| compound | symmetry | system | measured | functional | remark | result |
|---|---|---|---|---|---|---|
| trigonal titanium vanadium indium carbide TiV3In2C2 | P3m1, trigonal | - | - | r²SCAN | - | electrical resistivity at 300 K 47.2 μΩ·cm |
| rhombohedral TiTa4 intermetallic | R-3m, rhombohedral | - | - | PET-OMat-S (machine-learned potential) | - | softest optical mode frequency at q = 0 (negative if unstable) 73.03 cm-1 |
| trigonal hafnium zirconium tin sulfide HfZrSnS6 | P312, trigonal | on the lattice of HfZrSnSe6 | - | TASK | - | calculated band-gap energy 1.17 eV |
| BaSbO3 | R-3 | on the lattice of BaBiO3 | unstrained BaSbO3 (breathing-distorted cubic perovskite, Fm-3m): smallest direct gap 2.54 eV (powder, 300 K, diffuse reflectance spectroscopy) | GW (G0W0 from r²SCAN) | - | calculated Eg (direct) 2.873 eV |
| rhombohedral lithium gold chloride Li3AuCl4 | R3m, rhombohedral | - | - | GGA-PBEsol | - | average volume per atom 21.2 Å³ per atom |
| rhombohedral magnesium telluride | R-3m, rhombohedral | - | MgTe (phase not stated): band gap 3.49 eV | HSE06+D3(BJ) | - | calculated band-gap energy 2.82 eV |
| tetragonal Al6P5As | P-4m2, tetragonal | - | - | GGA-PBEsol | - | ε(0) 10.7 |
| CdAlInO4 | Imma | - | - | GGA-PBEsol | - | average volume per atom 12.1 Å³ per atom |
| trigonal hafnium niobium carbide HfNb2C3 | P-3m1, trigonal | - | - | r²SCAN | - | ρph(300 K) in the ab plane 27.61 μΩ·cm; phonon resistivity ρph parallel to c at T = 300 K 30.71 μΩ·cm; λ 0.687; electronic MFP λe (T = 300 K) 4.530 nm |
| ferroelectric lithium tantalate | R3c, rhombohedral | - | band gap 4.71 eV (UV absorption edge) | GW (G0W0 from PBEsol) | - | calculated band-gap energy 5.55 eV |
| TiVNb2O8 | Immm | - | - | HSE | - | average volume per atom 11.0 Å³ per atom |
| orthorhombic tungsten aluminum oxide WAlO4 | Cmmm, orthorhombic | - | - | r²SCAN | - | density of electronic states g(E) within roughly 0.2 eV on either side of the Fermi level 0.158 states/eV per atom |
| rhombohedral BaNi2Cd intermetallic | R-3m, rhombohedral | on the lattice of BaRh2Cd | - | rMS-RPBEl | - | density of electronic states g(E) within roughly 0.2 eV on either side of the Fermi level 0.749 states/eV per atom; Fermi-surface average of vF 4.212 10⁵ m/s |
| cubic NbRuBi intermetallic | F-43m, cubic | - | - | GGA-PBEsol | - | calculated band-gap energy 0.40 eV |
| tetragonal Ru2Ni3Ag intermetallic | P4/mmm, tetragonal | - | - | PET-OMat-S (machine-learned potential) | - | C44 101.0 GPa; ν_VRH 0.307; polycrystalline longitudinal elastic wave velocity vl 5.353 km/s; transverse sound velocity vt of the polycrystalline aggregate 2.826 km/s; θD from the mean sound velocity 400.9 K |
| hexagonal calcium copper aluminum silicide Ca3CuAl3Si2 | P-62m, hexagonal | - | - | r²SCAN | - | density of electronic states g(E) within roughly 0.2 eV on either side of the Fermi level 0.214 states/eV per atom |
| hexagonal Nb4InGeN2 | P-6m2, hexagonal | - | - | PET-OMat-S (machine-learned potential) | - | formation energy from the elements -0.63 eV per atom |
| cubic boron nitride | F-43m, cubic | +2% uniaxial strain along [001] | unstrained BN (cubic, F-43m): static permittivity 7.1 (300 K, IR reflectivity) | GGA-PBEsol | - | ε(0) 7.0 |
| hexagonal lanthana | P-3m1, trigonal | +5.4% shear strain between [1-100] and [0001] | La2O3 (C-form, Ia-3): optical gap 5.6 eV (film, onset of strong absorption, UV absorption edge) | HSE | - | calculated Eg (direct) 5.404 eV |
| hexagonal rubidium yttrium indium sulfide RbY2InS4 | P-6m2, hexagonal | - | - | r²SCAN | - | average volume per atom 26.5 Å³ per atom |
| tetragonal FeCuZn6 intermetallic | P4/mmm, tetragonal | - | - | GGA-PBEsol | not the ground state | net spin moment 0.21 μB per atom |
| trigonal gallium aluminum nitride Ga2AlN3 | P3m1, trigonal | -1.5% uniaxial strain along [0001] | - | r²SCAN | - | energy relative to the unstrained structure 3.235 meV atom⁻¹; uniaxial stress (+ tensile, − compressive) -6.107 GPa |
| tetragonal diplatinum silicide | - | +2.4% biaxial strain in the (100) plane, other dimensions held | - | HSE12 | - | softest optical mode frequency at q = 0 (negative if unstable) 123.1 cm-1 |
| rhombohedral Sr2Ir3Ag intermetallic | R-3m, rhombohedral | - | - | GGA-PBEsol | - | C33 191.2 GPa; C44 49.30 GPa; direction-averaged Drude plasma frequency 3.422 eV; Drude plasma frequency for light polarized in the basal plane 4.003 eV; intraband plasma energy for polarisation parallel to the c axis 1.755 eV; ρ0λ averaged over transport directions 13.74 10⁻¹⁶ Ω m² |